Computed values

r2SCAN predicts that a neutral O vacancy in AlCrO3 in R-3 (O-rich) has a defect formation energy of 6.05 eV. r2SCAN gives PtNi4Np in F-43m (remark: the magnetic order is undecided) a net moment of 0.23 μB/atom. r2SCAN predicts that In2Ag13 in P-1 has a shear modulus of 26 GPa and a Young's modulus of 73 GPa. r2SCAN predicts that AuZr26P27 in Fm-3m has an energy of formation of -1.44 eV/atom. RPBE predicts that HfY5N6(131) surface in C2/m (remark: on (131), next to N and Y) has a barrier to splitting gaseous H2 in RPBE of 0.497 eV, a transition-state energy for splitting H2 in RPBE of 0.50 eV and an energy of H2's fragments side by side in RPBE of 0.16 eV. a Pourbaix diagram (r2SCAN, with tabulated energies of ions and oxides) gives pyrochlore Sn2Dy2O7 (pH: 7) a driving force to decompose in water at pH 7 and 1.23 V of 0.02 eV per atom, a share of its atoms other than O and H that dissolve or leave as gas at pH 7 and 1.23 V of 50 % and a volume of the solids with oxygen that it turns into at pH 7 and 1.23 V, over its own of 0.5. r2SCAN+rVV10 gives Co23Zr6 in Fm-3m a bulk modulus of 179 GPa. HSE06+D3 predicts that ZnCu2SiTe4 in I-42m has a calculated band gap of 1.17 eV. Measurements on ZnCu2SiTe4 (I-42m) find a band gap of 1.47 eV (tetragonal).